First-principles data

formula & space group & system & lab value & functional & remark & result \\
\hline
Fe$_{2}$Pt & P$\bar{3}$m1 & at 20 GPa & - & GGA-PBEsol & - & average volume per atom 11.9 Å³ per atom \\
MgCrCo2B4 & Pmmm & - & - & SOGGA & - & DOS near E$_{F}$ (about ±0.2 eV) 0.503 states/eV per atom \\
BeCd5Te6 & P3m1 & - & - & GGA-PBEsol & - & m$_{e}$* 0.08 mₑ \\
HfSeTe & Immm & at 4.5 GPa & - & GAM & doubtful: so small a gap may close between the k-points & computed E$_{g}$ 0.07 eV \\
Hg2NBr & P63/mmc & - & Hg2NBr (phase not stated): formation enthalpy 15 kcal/mol & LDA & doubtful: it includes the strain energy of another functional's geometry & E$_{form}$ 0.03 eV/atom \\
ordered YAs$_{0.5}$Sb$_{0.5}$ & P3m1 & at 6 GPa & - & SOGGA & - & DOS near E$_{F}$ (about ±0.2 eV) 0.205 states/eV per atom \\
C$_{5}$H$_{8}$F$_{4}$N$_{2}$O & C2/c & -0.75% biaxial strain in the (001) plane & - & r2SCAN+rVV10 & doubtful & hole effective mass (harmonic mean over directions) 7.302 mₑ \\
FeCo$_{3}$Zn$_{4}$ & P4/mmm & -1.5% biaxial strain in the (001) plane & - & r²SCAN & - & magnetic moment 0.84 μB per atom \\
In$_{2}$B$_{2}$Al$_{3}$P$_{7}$ & R3m & - & - & HSE06 & - & computed E$_{g}$ 0.93 eV \\
InAl$_{4}$As$_{4}$Sb & I$\bar{4}$m2 & at 4 GPa & - & GGA-PBEsol & - & median photon energy hν for optical transitions 4.059 eV \\
V$_{2}$MoSi & Ama2 & - & - & SevenNet-0 (machine-learned potential) & - & E$_{form}$ -0.49 eV/atom \\
USbS & P4/nmm & - & - & HSE06 & - & E$_{form}$ -1.49 eV/atom \\
AlAsS$_{2}$ & P2/c & - & - & HSE06 & - & DOS near E$_{F}$ (about ±0.2 eV) 0.117 states/eV per atom \\
CaCePd2As2 & Pmma & -0.8% uniaxial strain along [001] & - & PET-OMat-S (machine-learned potential) & - & E$_{strain}$ 0.406 meV per atom; longitudinal stress in uniaxial tension (+) or compression (−) -0.788 GPa \\
Mg2Sn2STe3 & P4mm & - & - & PET-OMat-S (machine-learned potential) & - & lowest optical-branch frequency at the BZ center (negative for an imaginary mode) -99.42 cm⁻¹ \\
CaTiN$_{2}$ & I$\bar{4}$2d & - & CaTiN2 (Pmmn): volume 13.41 Å³/atom (293 K, diffraction) & MACE-MPA-0 (machine-learned potential) & - & average volume per atom 14.8 Å³ per atom \\
CaTiF5 & Immm & - & - & r²SCAN & not the ground state & E$_{form}$ -3.88 eV/atom \\
Cd4SnSiO8 & P2/m & - & - & HSE06 & doubtful & hole effective mass (harmonic mean over directions) 4.822 mₑ \\
Li$_{3}$Sc$_{3}$Pd$_{2}$PtSi$_{3}$ & Imm2 & - & - & PET-OMAD-S (machine-learned potential) & - & E$_{form}$ -0.83 eV/atom \\
CoCuAs & P4/nmm & - & - & PET-OMat-S (machine-learned potential) & - & E$_{form}$ -0.11 eV/atom \\
SrAl$_{2}$ & P6/mmm & on the lattice of SrGa2 & - & GGA-PBEsol & - & elastic tensor component C$_{13}$ 35.93 GPa; elastic tensor component C$_{33}$ 65.82 GPa; elastic tensor component C$_{44}$ 33.56 GPa; VRH Poisson's ratio 0.279; longitudinal acoustic velocity (polycrystalline average) 5.723 km/s; v$_{t}$ (polycrystal) 3.170 km/s \\
Hg4Zn2Se5Te & P3m1 & - & - & GGA-PBEsol & - & average volume per atom 27.7 Å³ per atom \\
In2Al2NAs3 & Amm2 & +4.5% shear strain between [100] and [001] & - & r2SCAN-L & doubtful: the average over energy may be far from the value at the Fermi level itself, and can even change the other way & DOS near E$_{F}$ (about ±0.2 eV) 0.131 states/eV per atom \\
LuMn2Sn2 & I4/mmm & -1.5% biaxial strain in the (100) plane & - & GGA-PBEsol & not the ground state & magnetic moment 0.00 μB per atom \\
ordered HgS$_{0.2}$Te$_{0.8}$ & Imm2 & - & - & Stillinger-Weber (force field) & - & average volume per atom 31.7 Å³ per atom \\
As$_{3}$N$_{5}$ & C2/c & - & - & SCAN & - & computed E$_{g}$ 2.24 eV \\
KAlBiH & P3m1 & - & - & r²SCAN & - & volumetric mass density 4.351 g/cc; average distance from each atom to its closest neighbor 2.194 Å; unit-cell parameter a 4.481 Å; lattice parameter c 6.059 Å; mean distance between the Al site and its first-shell neighbors 1.652 Å \\
CoPd$_{5}$Si$_{3}$ & I$\bar{4}$m2 & - & - & r²SCAN & - & average volume per atom 14.7 Å³ per atom \\
TaTiW2 & Fm-3m & - & - & r²SCAN & - & DOS near E$_{F}$ (about ±0.2 eV) 1.135 states/eV per atom; average electron speed at the Fermi level 5.539 10⁵ m/s; isotropic shear modulus μ (Hill approximation) 61.64 GPa; polycrystalline Young's modulus (Hill) 169.6 GPa; elastic tensor component C$_{11}$ 308.2 GPa; elastic tensor component C$_{12}$ 186.2 GPa \\
Ni$_{2}$Ir$_{2}$GeSi & P4/mmm & - & - & GGA-PBEsol & - & DOS near E$_{F}$ (about ±0.4 eV) 0.666 states/eV per atom \\
NaLiWO$_{4}$ & I$\bar{4}$ & - & - & evGW0@r2SCAN & - & computed minimum direct energy gap 7.995 eV \\
Ti$_{3}$IrCo$_{2}$ & P$\bar{3}$m1 & +1% uniaxial strain along [1-100] & - & r²SCAN & - & DOS near E$_{F}$ (about ±0.4 eV) 0.573 states/eV per atom; spin polarization near E$_{F}$ 59.12 %; largest atomic spin magnetic moment 1.534 Bohr magnetons \\